Simulation summary

Formula	Symmetry	Case	Functional	Volume per atom [A^3/atom]	experiment
NbRu3Al2	P-3m1	-	optB88-vdW	15	-
A15 Mo₃Si	-	-	GGA-PBEsol	14	volume 14.58 Å³/atom (diffraction)
cubic ReO₃	-	(001) biaxial strain, ε = +1.2%	PET-OMat-S (machine-learned potential)	14	unstrained ReO3 (Pm-3m): volume 13.02 Å³/atom (diffraction)
BaSr₂Al₃Si₃H₃	R3	-	LDA	19	-